First-principles data

When H2O7Ti3 (C2/m) is calculated with PBEsol, the formation energy is -2.56 eV/atom.
When beta-MgMoO4 is calculated with HSEsol, the formation energy is -2.35 eV/atom. When it is measured, the formation enthalpy is -2.4197 eV/atom (298 K).
When Zn4Si2O7(OH)2·H2O (Imm2) is calculated with optB86b-vdW, the formation energy is -1.80 eV/atom. Experiment gives it a formation enthalpy of -3865 kJ/mol for Zn4Si2H4O10 (298.15 K, melt solution calorimetry).
We ran HSE06+D3 on hedenbergite (CaFeO6Si2) and found that its formation energy is -2.83 eV/atom. Experiment gives it a formation enthalpy of -2839.9 kJ/mol (hedenbergite, 298.15 K).
We ran HSEsol on CoSb3 (Im-3) and found that its formation energy is -0.17 eV/atom. In the lab, it shows a formation enthalpy of -16 kcal/mol, or -0.173 eV/atom (single crystal, 298 K).
When Fe2MnSi (Fm-3m) is calculated with rev-vdW-DF2, the formation energy is -0.35 eV/atom.
We ran vdW-DF3-opt2 on Ge3Lu5 (P63/mcm) and found that its formation energy is -0.80 eV/atom. Experimentally, Ge3Lu5 (P63/mcm) has a formation enthalpy of -744.8 kJ/mol, or -0.9649 eV/atom (298.15 K).
When beta-NbPt3 is calculated with rVV10, the formation energy is -0.65 eV/atom.
When RhSi (P21/c) is calculated with vdW-DF3-opt2, the formation energy is -0.79 eV/atom. Measurements on RhSi (P213) find a formation enthalpy of -122.17 kJ/mol.
We ran r2SCAN+rVV10 on F3Sb (Ama2) and found that its formation energy is -2.51 eV/atom. In the lab, it shows a formation enthalpy of -915.5 kJ/mol (orthorhombic, 298 K).
When CaCu5-type LaNi5 (P6/mmm) is calculated with r2SCAN0, the formation energy is -0.23 eV/atom. Measurements on it find a formation enthalpy of -159 kJ/mol (298 K, aluminium solution calorimetry).
We ran rVV10 on monoclinic ClKO3 and found that its formation energy is -0.83 eV/atom. In the lab, it shows a formation enthalpy of -0.81 eV/atom (298 K).
We ran HSEsol on cementite-type Pd3Si and found that its formation energy is -0.77 eV/atom. Experimentally, Pd3Si (Pnma) has a formation enthalpy of -253 kJ/mol (298 K).
When AsCNb2 MAX phase is calculated with revTPSS, the formation energy is -0.77 eV/atom.
We ran PET-MAD (a learned potential that was trained on r2SCAN), at its own relaxed structure and not DFT's on InBr3 (C2/m) and found that its formation energy is -1.02 eV/atom. In experiments on it, the formation enthalpy is -428.8 kJ/mol (at 298 K).
We ran r2SCAN+D4 on La3Se4 (I-43d) and found that its formation energy is -2.32 eV/atom. As measured, it has a formation enthalpy of -1340 kJ/mol, or -1.984 eV/atom (298 K).